Calculated properties

With r²SCAN, we obtain for BaPdAgBiSb in Pma2, no. 28 a longest distance from Pd to its first shell of neighbours of 2.842 Å.
With r²SCAN, we obtain for La3AuO6 in P2/m, no. 10 (remark: doubtful) a hole mass (harmonic mean over directions) of 1.691 m_e.
Calculations on PdInSb4 in P4/mmm, no. 123 (lattice parameters set to PdAgSb4 values) with GGA-PBEsol yield a density of states within about 0.2 eV of the Fermi level of 0.528 states/eV per atom.
Calculations on Rh5Al3 in Cmmm (+0.5% biaxial strain in the (001) plane) with MACE-MPA-0 (machine-learned potential) yield an energy relative to the unstrained cell of 0.650 meV/atom and a mean in-plane stress, positive in tension of 1.483 GPa.
Calculations on MgCd2Zn3Te6 in Pmm2, no. 25 with SCAN+rVV10 (remark: doubtful: it includes the strain energy of another functional's geometry) yield a formation energy of -0.51 eV per atom.
With MACE-MPA-0 (machine-learned potential), we obtain for Ca2HfBiO6 in R3, no. 146 (+3% [1-100] uniaxial strain, lateral dimensions fixed) an energy relative to the unstrained cell of 8.657 meV/atom and a uniaxial stress, positive in tension of 6.260 GPa.
Calculations on Ru8Ga in I4/mmm, no. 139 (lattice parameters set to Cu8Ga values) with HSE yield a theoretical band gap of 0.00 eV.
Calculations on Mn2FePt9 in P-3m1, no. 164 with PET-OMat-S (machine-learned potential) yield a bulk modulus of 196 GPa.
With HSEsol+SOC, we obtain for Nb4Ta3Mo2 in P-3m1 (at 2 GPa) a volume of 16.7 Å³ per atom.
Calculations on Ti2HfMoC4 in C2/m, no. 12 (biaxial ε_∥ = +1.5%, (001) plane) with HSE yield a theoretical band gap of 0.00 eV.
Calculations on YGaSnSi in P4/mmm, no. 123 (biaxial ε_∥ = +1%, (110) plane) with HSE (remark: doubtful) yield a density of states within about 0.2 eV of the Fermi level of 0.305 states/eV per atom.
With HISS, we obtain for HfFeCo4 in F-43m, no. 216 a density of states within about 0.2 eV of the Fermi level of 0.281 states/eV per atom, a spin polarisation near the Fermi level of 23.78 % and a largest spin moment on one atom of 3.313 μB.
Calculations on B6NP4As in P3m1, no. 156 with GFN1-xTB (tight binding) yield a shear modulus (Hill average) of 121.5 GPa, a Young's modulus (Hill average) of 297.2 GPa, an elastic constant C11 of 337.6 GPa, an elastic constant C12 of 119.1 GPa, an elastic constant C13 of 59.27 GPa and an elastic constant C33 of 458.2 GPa.
Calculations on PuSb in Pm-3m with LDA yield a density of states within about 0.2 eV of the Fermi level of 3.702 states/eV per atom, a mean Fermi velocity of 0.941 10⁵ m/s, a spin polarisation near the Fermi level of 76.06 % and a largest spin moment on one atom of 5.118 μB. In the lab, PuSb (Fm-3m) shows an ordered moment of 0.63 μB (for Pu).
With r²SCAN, we obtain for NbMoAl6 in P4/mmm, no. 123 a theoretical band gap of 0.00 eV.
With r²SCAN, we obtain for V2AlC MAX phase in P63/mmc a volume of 11.8 Å³ per atom.
Calculations on CaCuAs in P-6m2, no. 187 with SCAN+rVV10 yield a formation energy of -0.88 eV per atom.
Calculations on gamma-MnS in P6_3mc, no. 186 with HSE12s (remark: not the ground state) yield a largest spin moment on one atom of 4.576 μB. Experimentally, MnS (P63mc) has an ordered moment of 5 μB (wurtzite, for Mn).
With WC, we obtain for Co2PdSi2 in P4/mbm, no. 127 a density of states within about 0.2 eV of the Fermi level of 0.541 states/eV per atom.
Calculations on 2H delafossite CuAlO2 (biaxial ε_∥ = +1.5%, (10-10) plane) with GGA-PBEsol yield a volume of 10.2 Å³ per atom. In experiments on unstrained CuAlO2 (P63/mmc), the volume is 9.99 Å³/atom (diffraction).
With PBEsol+U+SOC, we obtain for Eu2BiSb2 in Immm, no. 71 a net magnetic moment of 2.80 μB per atom.
With MACE-MPA-0 (machine-learned potential), we obtain for MoRh2Co in Cmcm, no. 63 (remark: without LO-TO splitting) a highest zone-center phonon frequency of 230 cm⁻¹.
With GGA-PBEsol, we obtain for InMnVF6 in P312, no. 149 a largest spin moment on one atom of 4.421 μB.
Calculations on Y4IrTe3 in Cmmm, no. 65 (atomic ordering with Imma symmetry) with r²SCAN yield a volume of 28.7 Å³ per atom.
Calculations on FeCoNi6 in Cmcm, no. 63 with HSE yield a theoretical band gap of 0.00 eV.
With HSE12s, we obtain for NiAs-type ScTe in P63/mmc a density of states within about 0.2 eV of the Fermi level of 0.501 states/eV per atom.
Calculations on Ca2MgCu2 in Immm, no. 71 with PET-OMat-S (machine-learned potential) yield a bulk modulus of 40 GPa.
Calculations on Co2NiRuAl4 in Pmm2, no. 25 with r²SCAN yield a density of states within about 0.2 eV of the Fermi level of 0.277 states/eV per atom, a spin polarisation near the Fermi level of 31.69 %, a shear modulus (Hill average) of 124.5 GPa, a Young's modulus (Hill average) of 307.2 GPa, a largest spin moment on one atom of 0.480 μB and a Poisson's ratio (Hill average) of 0.234.
With r²SCAN, we obtain for Li2CdSTe in P3m1, no. 156 a formation energy of -1.03 eV per atom.
Calculations on Sr2SiO4 in I4/mmm, no. 139 with HSE yield a theoretical band gap of 5.80 eV.
With GGA-PBEsol, we obtain for ZrPd7 in Fm-3m (at 3 GPa) a Poisson's ratio (Hill average) of 0.347, a longitudinal speed of sound in a polycrystal of 5.167 km/s, a transverse speed of sound in a polycrystal of 2.501 km/s and an elastic Debye temperature of 340.0 K.
Calculations on GeClF3 in Cmc2_1, no. 36 (P = 4 GPa) with r2SCAN+D3(BJ) (remark: without LO-TO splitting) yield a highest zone-center phonon frequency of 764 cm⁻¹.